Simulation summary

Task: estimate the r2SCAN result for Ca2SnO4 [Pbam].
Answer: low-frequency dielectric constant 11.7

Q: What does r2SCAN+SOC give for Ni₂AgAu [P2/m, no. 10]?
A: The magnetic moment is 0.29 μ_B/atom.

Task: estimate the AM05 result for Cd₄ZnSe₂Te₃ [Imm2, no. 44].
Answer: enthalpy of formation -0.42 eV per atom

Q: What does r2SCAN give for Si₃C [Imm2, no. 44] (biaxially strained by -3% in the (001) plane)?
A: The calculated band gap Eg is 0.00 eV.

Task: estimate the HSE06 result for ilmenite-type NaMnCl₃ ((112̄0) biaxial strain, ε∥ = +3%, ε⊥ = 0).
Answer: mean nearest-neighbour distance 2.607 Å, minimum first-shell coordination distance d_min of Cl 2.544 Å and maximum first-shell Cl–neighbour separation r_max 3.055 Å

Q: What does revTPSS give for BiSbV₂O₈ [P2, no. 3] ((100) biaxial strain, ε∥ = +4.5%, ε⊥ = 0)?
A: The calculated smallest direct gap is 2.578 eV.

Task: estimate the HSE06 result for ZnLa3O [Pm-3m].
Answer: isotropic aggregate VP 4.143 km/s, vt (polycrystal) 2.349 km/s and Debye temperature derived from elastic moduli 264.2 K

Q: What does HSE06 give for Ca₃SeC₃ [P6̄m2, no. 187] (-2.25% uniaxial deformation along [0001], cell otherwise fixed)?
A: The calculated band gap Eg is 1.96 eV.

In experiments on unstrained Ni2In3 (P-3m1), a = 4.387, c = 5.295 Å (diffraction).
Task: estimate the r2SCAN result for Ni2In3 [P-3m1] (+2% biaxial strain in the (11-20) plane).
Answer: a-axis lattice constant 4.422 Å, c lattice constant 5.416 Å, crystal density 8.521 g/cm3, mean nearest-neighbour distance 2.649 Å, minimum first-shell coordination distance d_min of In 2.633 Å and maximum first-shell In–neighbour separation r_max 3.222 Å

Task: estimate the r2SCAN result for AgHg₂InS₄ [Cm, no. 8].
Answer: a-axis lattice constant 15.21 Å, cell length b 4.148 Å, c lattice constant 7.210 Å, crystal density 6.155 g/cm3, mean nearest-neighbour distance 2.494 Å and β angle of the conventional unit cell 116.9 degrees

Q: What does PET-OMat-S (machine-learned potential) give for Lu2Sc2InN5 [R3m]?
A: The enthalpy of formation is -1.49 eV per atom.

Task: estimate the GFN1-xTB (tight binding) result for GeSi₃ [P4̄m2, no. 115] (at a pressure of 2 GPa).
Answer: volume per atom 22.0 Å^3/atom

Q: What does r2SCAN give for ZnS [P6₃mc, no. 186] (biaxially strained by +2% in the (0001) plane)?
A: The energy difference ΔE with respect to the unstrained lattice is 7.666 meV per atom and the avg. in-plane stress (+ = tension) is 3.055 GPa.

Q: What does r2SCAN give for CuCd [Pnma, no. 62]?
A: The crystal density is 9.228 g/cm3, the mean nearest-neighbour distance is 2.692 Å, the a-axis lattice constant is 5.159 Å, the cell length b is 4.478 Å, the c lattice constant is 5.483 Å and the avg. NN distance at the Cu site (12 neighbors) is 2.812 Å.

Q: What does HSE06 give for Ca₂CuO₃ [Immm, no. 71] (-3% uniaxial deformation along [100], cell otherwise fixed)?
A: The lowest Γ-point phonon frequency excluding acoustic modes (imaginary reported as negative) is 161.2 cm-1.

Q: What does rVV10 give for Mo₂ZrS₃Te₃ [P3m1, no. 156] (lattice parameters set to Hf₂ZrS₃Te₃ values)?
A: The magnetic moment is 0.24 μ_B/atom.

Q: What does PBEsol give for ScZrIn [I4mm, no. 107]?
A: The Debye temperature derived from elastic moduli is 303.9 K.

Task: estimate the MACE-MPA-0 (machine-learned potential) result for CoPd₅GeSi₂ [Amm2, no. 38] (remark: without LO-TO splitting).
Answer: highest Γ-point phonon frequency 366 cm-1

Q: What does LDA give for SrRu₂GeAs [I4mm, no. 107]?
A: The volume per atom is 18.3 Å^3/atom.

Q: What does PBEsol give for InGa₄P₂Sb₃ [R3m, no. 160] (at a pressure of 4 GPa) (remark: without LO-TO splitting)?
A: The highest Γ-point phonon frequency is 370 cm-1.

Q: What does PBEsol give for YRh₄CuGa₂ [P4/mmm, no. 123]?
A: The compression modulus is 183 GPa.

When MoN (P63mc) is measured, the volume is 10.01 Å³/atom (diffraction).
Q: What does r2SCAN+SOC give for MoN [R3m, no. 160]?
A: The volume per atom is 10.0 Å^3/atom.

Task: estimate the HSE06 result for Pt5Pd3 [R-3m].
Answer: calculated band gap Eg 0.00 eV

Q: What does BEEF-vdW give for Hf₂Al [Amm2, no. 38]?
A: The calculated band gap Eg is 0.00 eV.